Calculated properties

When Ga2SeTe2 [Imm2] (+2.25% uniaxial strain along [100]) is calculated with r2SCAN, the volume per atom is 30.6 Å3/atom.
When rhombohedral Y2AsSb [R-3m] is calculated with r2SCAN, the volume per atom is 27.2 Å3/atom.
We ran PBEsol on PtPd2Tl [P4/mmm] (+0.8% biaxial strain in the (001) plane) and found that its volume per atom is 16.3 Å3/atom.
When cubic Ge7Sn [P-43m] is calculated with PBEsol, the volume per atom is 24.3 Å3/atom.
When Co3PdGe4 [C2/m] is calculated with HSE12s, the volume per atom is 13.5 Å3/atom.
When hexagonal CdAu5 [P-62m] is calculated with OFR2, the volume per atom is 17.5 Å3/atom.
We ran r2SCAN on Lu2C2N4O [C2/c] and found that its volume per atom is 11.3 Å3/atom.
We ran PET-MAD-S 1.6 (machine-learned potential) on tetragonal SnCdPb2Te4 [P4mm] (P4mm order with 29% unlike pairs) and found that its volume per atom is 32.8 Å3/atom.
When rhombohedral ZnHg3Se2Te2 [R3m] is calculated with Stillinger-Weber (force field), the volume per atom is 29.5 Å3/atom.
We ran HSE06 on orthorhombic Al3N2P [Cmc2_1] and found that its volume per atom is 12.9 Å3/atom.
When Mg2CdZnTe4 [I-42m] (+1% biaxial strain in the (001) plane) is calculated with PBEsol, the volume per atom is 32.4 Å3/atom.
We ran PET-OMat-S (machine-learned potential) on monoclinic InSc3Li4Te8 [C2/m] and found that its volume per atom is 26.3 Å3/atom.
When Nb2AlW12 [I4/m] is calculated with HSE06, the volume per atom is 16.0 Å3/atom.
We ran PBEsol on tetragonal CuV [P4/mmm] and found that its volume per atom is 12.2 Å3/atom.
We ran PET-MAD-S 1.6 (machine-learned potential) on orthorhombic Bi2PdBa [Cmcm] and found that its volume per atom is 31.1 Å3/atom.
In experiments on PtSe2 (P-3m1), the volume is 20.18 Å³/atom (diffraction). When PtSe2 [P21/c] is calculated with r2SCAN+rVV10, the volume per atom is 22.5 Å3/atom.
When tetragonal In3Pu [P4/mmm] is calculated with PBEsol (remark: not the ground state), the volume per atom is 24.0 Å3/atom.
When rhombohedral PtCaGe2 [R-3m] is calculated with PBEsol, the volume per atom is 19.6 Å3/atom.
When double perovskite NbLaCa2O6 (-0.5% uniaxial strain along [001]) is calculated with PET-MAD-S 1.6 (machine-learned potential), the volume per atom is 13.9 Å3/atom.
We ran HSE06+D3 on trigonal PbCa2Cl6 [P-31m] and found that its volume per atom is 29.9 Å3/atom.
We ran r2SCAN on tetragonal Co2RuTa [I4/mmm] (-1.6% biaxial strain in the (001) plane) and found that its volume per atom is 12.5 Å3/atom.
We ran MACE-MPA-0 (machine-learned potential) on monoclinic CuScS2O8 [C2/m] (remark: doubtful: it relaxed to a cell whose proportions differ from the given one's by over 8%) and found that its volume per atom is 16.4 Å3/atom.
We ran HSE06+D3 on monoclinic GeCl2Br2 [C2/c] (at 4.5 GPa) and found that its volume per atom is 25.2 Å3/atom.
We ran r2SCAN+rVV10 on trigonal Sn3Ta2S6Se4 [P3m1] and found that its volume per atom is 22.8 Å3/atom.
When orthorhombic Mg2Hg2STe3 [Pmmm] is calculated with PBEsol, the volume per atom is 24.9 Å3/atom.
When orthorhombic InCu2Mn6 [Immm] is calculated with SOGGA11 (remark: not the ground state; doubtful), the volume per atom is 13.0 Å3/atom.
We ran PBEsol on trigonal HgZnSSe [P3m1] and found that its volume per atom is 23.9 Å3/atom.
Measurements on SnNi3 (P63/mmc) find a volume of 12.89 Å³/atom (diffraction). We ran r2SCAN on hexagonal SnNi3 [P6_3/mmc] and found that its volume per atom is 12.5 Å3/atom.
We ran HISS on tetragonal Ag7Ru [I4/mmm] and found that its volume per atom is 17.5 Å3/atom.
In the lab, SnZnAs2 (I-42d) shows a volume of 25.04 Å³/atom (diffraction). When orthorhombic SnZnAs2 [Pmm2] is calculated with PBEsol, the volume per atom is 25.1 Å3/atom.
We ran r2SCAN on orthorhombic PdSi2 [Pnnm] and found that its volume per atom is 15.9 Å3/atom.
When HfS2I2 [P-1] is calculated with rev-vdW-DF2, the volume per atom is 30.0 Å3/atom.